{"compound": "hafnium silicide Hf5Si3", "space_group": "#193", "method": "DFT-r2SCAN", "lattice parameter a [angstrom]": 7.858, "lattice constant c [angstrom]": 5.488, "measured": "a = 7.89, c = 5.55 Å (Mn5Si3 type)"}
{"compound": "rubidium potassium iodide RbK2I3", "space_group": "#71", "system": "substitutional Sr on the K site, 1 out of 10", "method": "DFT-r2SCAN", "lattice parameter a [angstrom]": 5.080, "unit-cell parameter b [angstrom]": 7.207, "lattice constant c [angstrom]": 15.28, "⟨d⟩ from the doped site to its 6 NNs [angstrom]": 3.368, "atomic volume change ΔΩ/Ω0 [%]": -0.114}
{"compound": "fergusonite YVO4", "system": "substitutional Ag on the vanadium site, 1 out of 4", "method": "DFT-r2SCAN", "lattice parameter a [angstrom]": 7.476, "unit-cell parameter b [angstrom]": 11.02, "lattice constant c [angstrom]": 5.282, "⟨d⟩ from the doped site to its 4 NNs [angstrom]": 1.968, "atomic volume change ΔΩ/Ω0 [%]": 0.534}
{"compound": "MgAlB4", "space_group": "P6/mmm", "method": "DFT-r2SCAN", "lattice parameter a [angstrom]": 3.030, "lattice constant c [angstrom]": 6.699, "measured": "a = 3.052, c = 6.711 Å (powder XRD)"}
{"compound": "ScPt2Ag", "space_group": "I4/mmm", "system": "Cd substituting for Ag, 1 in 8", "method": "DFT-r2SCAN", "lattice parameter a [angstrom]": 4.134, "lattice constant c [angstrom]": 7.744, "⟨d⟩ from the doped site to its 12 NNs [angstrom]": 2.875, "atomic volume change ΔΩ/Ω0 [%]": 0.405}
{"compound": "zinc-blende InSb", "space_group": "F-43m", "system": "Li substituting for In, 1 in 16", "method": "DFT-r2SCAN", "lattice parameter a [angstrom]": 6.523, "⟨d⟩ from the doped site to its 4 NNs [angstrom]": 2.690, "atomic volume change ΔΩ/Ω0 [%]": -1.546}
{"compound": "Sc-Al compound ScAl2", "space_group": "#194", "method": "DFT-r2SCAN", "lattice parameter a [angstrom]": 5.332, "lattice constant c [angstrom]": 8.758}
{"compound": "BaGaP2O8", "space_group": "C2/m", "system": "C substituting for P, 1 in 8", "method": "DFT-r2SCAN", "lattice parameter a [angstrom]": 8.068, "unit-cell parameter b [angstrom]": 5.129, "lattice constant c [angstrom]": 7.774, "⟨d⟩ from the doped site to its 4 NNs [angstrom]": 1.372, "atomic volume change ΔΩ/Ω0 [%]": -1.368}
{"compound": "Ti-Ru-Ni-Al compound TiRu2Ni2Al3", "space_group": "#38", "system": "substitutional Co on the Ru site, with 12.5% cobalt", "method": "DFT-r2SCAN", "lattice parameter a [angstrom]": 2.996, "unit-cell parameter b [angstrom]": 11.91, "lattice constant c [angstrom]": 5.736, "⟨d⟩ from the doped site to its 14 NNs [angstrom]": 2.701, "atomic volume change ΔΩ/Ω0 [%]": -0.840}
{"compound": "Zr-Mo-Rh compound Zr2MoRh", "space_group": "#123", "method": "DFT-r2SCAN", "lattice parameter a [angstrom]": 3.307, "lattice constant c [angstrom]": 6.609}
{"compound": "D019 Ni3In", "system": "substitutional vanadium on the Ni site, 1 out of 18", "method": "DFT-PBEsol", "lattice parameter a [angstrom]": 5.293, "lattice constant c [angstrom]": 4.179, "⟨d⟩ from the doped site to its 12 NNs [angstrom]": 2.622, "atomic volume change ΔΩ/Ω0 [%]": 1.139}
{"compound": "Ga2SeSTe", "space_group": "#9", "method": "DFT-r2SCAN", "lattice parameter a [angstrom]": 10.25, "unit-cell parameter b [angstrom]": 10.20, "lattice constant c [angstrom]": 7.212, "density ρ [g/cc]": 4.566, "mean nearest-neighbour distance [angstrom]": 2.387, "cell angle beta (conventional cell) [°]": 133.2}